SevenNet-0 (machine-learned potential) predicts that lautite (CuAsS) has a formation energy of -0.18 eV/atom. Experiment gives it a formation enthalpy of -64.3 kJ/mol, or -0.222 eV per atom (at 298 K, by electromotive force measurements).
r2SCAN+SOC predicts that the (100) surface of LaTiAlGe2 in I-4m2 (6.1 Å film) (remark: doubtful: it includes the strain energy of another functional's geometry) has a surface energy of 1.46 J/m2.
GGA-PBEsol predicts that the Ta2NbC3(10-10) surface in No. 164 (t_film = 8.2 Å) has a work function of 4.28 eV.
GGA-PBEsol predicts that a zinc-for-manganese substitution in MoMnCo2 in No. 123 (1 in every 8 substituted) has a lattice constant a of 3.573 Å, a lattice constant c of 3.575 Å, a mean distance from the doped site to its 12 nearest neighbours of 2.563 Å and a change in volume per atom of 0.618 %.
HSE03 gives the (100) surface of FeRh2Sn in I4/mmm (6.1 Å film) (remark: doubtful: it includes the strain energy of another functional's geometry) a surface energy of 1.77 J/m2.
GGA-PBEsol predicts that a germanium-for-aluminum substitution (site 2 of 3) in CoAl5 in No. 164 (1 in every 20 substituted) has a lattice constant a of 2.801 Å, a lattice constant c of 13.03 Å, a mean distance from the doped site to its 3 nearest neighbours of 2.399 Å and a change in volume per atom of 0.055 %.
GGA-PBEsol gives the In5NP2As2(010) surface in No. 8 (t_film = 4.1 Å) a surface energy of 0.50 J/m2.
HSE predicts that the (110) surface of V5Cr3 in P4/mmm (10.2 Å film) has a work function of 4.93 eV.
HISS predicts that Ti5NbC3N3 in No. 156 has a density of states within about 0.4 eV of the Fermi level of 0.266 states/eV per atom.
sX-LDA gives La2LuScO6 in P3m1 a computed smallest direct gap of 5.218 eV.
GGA-PBEsol predicts that the (101) surface of Zr3Mn2Zn in P4/mmm (6.0 Å film) has a magnetic moment of 0.52 μB/atom.
mBJ predicts that Mg2PdO4 in Cmmm has a computed widest gap near the Fermi level of 3.117 eV and a computed gap between filled and empty levels of 3.117 eV.